Ca2BN2Cl (R-3m, no. 166) by r2SCAN → density 2.44 g/cc, energy relative to the most stable decomposition products -48 meV per atom, atomization energy per atom 5.29 eV per atom [measured: Ca2BN2Cl (orthorhombic): density = 2.5 g/cm³ (from X-ray cell)]
VCoP (Pnma), no spin by PBE → E_form -0.8 eV per atom
RbVTe2 (R-3m, no. 166) by PBE → volume 31 Å^3/atom
MnFeS2 (P-42c, no. 112) by r2SCAN → highest magnetic moment on any atom 4.08 Bohr magnetons, net magnetization 0.15 T, ferromagnetic stabilization energy relative to the lowest competing magnetic order -278 meV per magnetic atom
CsPdPS4 (I4/mcm) by PBE → volume 35 Å^3/atom
LuBeTaO5 (C2/c) by r2SCANh → volume 11 Å^3/atom
Ba2CuMoO6 (I4/mmm, no. 139) by r2SCAN+U → E_form -2.4 eV per atom
LuCo2GeSi (P4/nmm) by r2SCAN → E_form -0.6 eV per atom
La2AuI2 (R-3m, no. 166) by r2SCAN+rVV10 → highest magnetic moment on any atom 0.11 Bohr magnetons, net magnetization 0.05 T, abs((N_↑ − N_↓)/(N_↑ + N_↓)) at EF 34 %, ferromagnetic stabilization energy relative to the lowest competing magnetic order 11 meV per magnetic atom
CuAs2O6 (C2/m, no. 12) by r2SCAN → magnetic moment 0.0 Bohr magnetons per atom
Ti5Rh (C2/m, no. 12) by PBE → density 5.80 g/cc, energy relative to the most stable decomposition products 15 meV per atom, atomization energy per atom 5.65 eV per atom, total DOS at the Fermi energy 1.36 per eV per atom
CdNiAlO4 (C2/c) by a study of an altermagnet's splitting in HSE06 (with r2SCAN+U's k-mesh correction) → mean altermagnetic spin-splitting energy calculated with the HSE06 hybrid functional 0.055 eV
Fe6Co7 (R-3m, no. 166) by PBE → volume 12 Å^3/atom
Cu2WO4 (Fmm2, no. 42) by HSE06 → computed band gap 1.5 eV [measured: Cu2WO4 (P1): band gap = 1.97 eV (powder, diffuse reflectance)]
La2Os4Be4I (I4/mmm) by r2SCAN+rVV10 → volume 18 Å^3/atom
K2MgTiSe4 (Fddd, no. 70) by PBE → E_form -1.2 eV per atom
Pm2O3 (C2/m) by HSE06 (remark: 4f levels left out) → computed direct gap Eg^dir 5.37 eV
MnBO3 (R-3, no. 148), double counting: following, kelvin: 600 by PBEsol+DMFT at 600 K, paramagnetic → charge gap of the paramagnetic DMFT solution 3.1 eV, max. long-lived local moment mz (DMFT, PM phase) 4.8 Bohr magnetons, maximum instantaneous local moment along a single axis (DMFT) 4.84 Bohr magnetons
IrSbAs (P21/c, no. 14) by r2SCAN+rVV10 → density 10.92 g/cc, energy relative to the most stable decomposition products -30 meV per atom, atomization energy per atom 5.01 eV per atom [measured: density = 11.04 g/cm³ (arsenopyrite, 298 K)]
Bi3O4Cl (P4/mmm, no. 123) by r2SCAN+rVV10 → E_form -1.4 eV per atom
HfTiNi2 (Fm-3m, no. 225) by r2SCAN → magnetic moment 0.0 Bohr magnetons per atom
VMoO5 (P4/n, no. 85) by r2SCAN+U+rVV10 → density 4.29 g/cc, energy relative to the most stable decomposition products -16 meV per atom
CaSiF6 (R-3, no. 148) by r2SCAN → modulus of rigidity 20 GPa, Young's modulus of elasticity 38 GPa
MnSb2 (I212121, no. 24) by r2SCAN+rVV10 → density 5.91 g/cc, energy relative to the most stable decomposition products 201 meV per atom, atomization energy per atom 2.98 eV per atom